Simulation summary

Task: estimate the r2SCANh result for Ag5Cu3S4 [Pmm2].
Answer: volume 19 Å³/atom

Task: estimate the r2SCAN+D4 result for BiTeBr [P3m1].
Answer: volume 36 Å³/atom

Q: What does r²SCAN give for GaFe$_{2}$GeN$_{4}$ [I-4]?
A: The volume is 11 Å³/atom.

Q: What does r²SCAN give for Sr2AlSbO6 [R-3m]?
A: The volume is 12 Å³/atom.

Q: What does r2SCAN+rVV10 give for Sr2PCl [R-3m]?
A: The volume is 30 Å³/atom.

Q: What does r²SCAN give for CdMgSi$_{2}$P$_{4}$ [Pc]?
A: The volume is 21 Å³/atom.

Task: estimate the HSE06+D3 result for POBr3 [Pnma].
Answer: volume 29 Å³/atom
In the lab, it shows a volume of 29.13 Å³/atom (diffraction).

Task: estimate the r2SCAN+D3 result for HgIBr [Pmmn].
Answer: volume 37 Å³/atom

Q: What does r2SCAN+rVV10 give for Pb$_{2}$CaBr$_{2}$F$_{4}$ [P4mm]?
A: The volume is 25 Å³/atom.

Task: estimate the PBE result for InPd$_{2}$Zr$_{2}$ [P4$_{2}$/mnm].
Answer: volume 20 Å³/atom

Q: What does r2SCAN+rVV10 give for GdWO3N [P1]?
A: The volume is 13 Å³/atom.

Task: estimate the r2SCAN+U result for UCs$_{2}$O$_{4}$ [I4/mmm].
Answer: volume 21 Å³/atom

Task: estimate the r2SCAN+rVV10 result for MgSiO2(OH)2 [Pm].
Answer: volume 7 Å³/atom

Q: What does r²SCAN give for Ni$_{3}$FeNdB [P6/mmm]?
A: The volume is 13 Å³/atom.

Q: What does r²SCAN give for Ga$_{8}$CeRb [Cmmm]?
A: The volume is 21 Å³/atom.

Q: What does r²SCAN give for Al$_{6}$ThCa$_{2}$ [P6/mmm]?
A: The volume is 23 Å³/atom.